When magnesium aluminum oxide (Imma, no. 74) (+1.2% biaxial strain in the (010) plane) is calculated with rigid-ion Morse (force field), the lowest zone-center optical phonon frequency (negative if imaginary) is 207.7 cm^-1.
We ran GFN1-xTB (tight binding) on tungsten triselenide (P4/mbm, no. 127) (+1.5% biaxial strain in the (001) plane) (remark: doubtful: it relaxed to a cell whose proportions differ from the given one's by over 8%) and found that its volume per atom is 33.6 Å3/atom.
We ran DFT-PBE on NaFe4Sb12 skutterudite (+3% biaxial strain in the (001) plane) and found that its DOS within ~0.4 eV of EF is 0.659 states/eV per atom, its degree of spin polarisation around EF is -67.02 %, its maximum site-projected spin moment is 0.893 μB, its strain-induced change in total energy is 22.11 meV atom⁻¹ and its average in-plane stress (tensile positive) is 4.849 GPa. As measured, unstrained NaFe4Sb12 (filled skutterudite, Im-3) has an ordered moment of 0.6 μB (powder, for Fe, 2 K, neutron diffraction).
When GeSi7 (Amm2) (at 4.5 GPa) is calculated with DFT-PBEsol, the lowest zone-center optical phonon frequency (negative if imaginary) is 76.24 cm^-1.
We ran MACE-MPA-0 (machine-learned potential) on Ca3Li3SbPAs (P-6, no. 174) and found that its volume per atom is 21.9 Å3/atom.
When B2 cesium bromide (at 1 GPa) is calculated with SCAN, the volume per atom is 37.8 Å3/atom.
When In3GaS6 (R3) is calculated with DFT-r2SCAN, the a is 6.491 Å, the lattice constant c is 17.45 Å, the density is 4.745 g/cm³, the average nearest-neighbor distance is 2.501 Å, the d_min(In–first shell) is 2.548 Å and the longest In–neighbour distance in the first coordination sphere is 2.739 Å.
When Mg2ZnO3 (I4/mmm, no. 139) (+4.5% shear strain between [001] and [110]) is calculated with DFT (LDA), the strain-induced change in total energy is 7.573 meV atom⁻¹ and the shear stress is 5.777 GPa.
We ran DFT-r2SCAN on ZrRuSi (P-62m, no. 189) and found that its volume per atom is 15.9 Å3/atom. In the lab, ZrRuSi (P-62m) shows a volume of 15.78 Å³/atom (diffraction).
When Sc2Ni2N3Cl3 (P-6m2) is calculated with DFT-PBE (remark: doubtful), the DOS within ~0.2 eV of EF is 0.323 states/eV per atom, the degree of spin polarisation around EF is 0.54 % and the maximum site-projected spin moment is 1.058 μB.
When TaNbN2 (Imm2, no. 44) (+3% biaxial strain in the (001) plane) is calculated with TPSS, the volume per atom is 11.5 Å3/atom.
When TaPtNi2Si4 (Pm, no. 6) is calculated with DFT (LDA), the DOS within ~0.2 eV of EF is 0.299 states/eV per atom.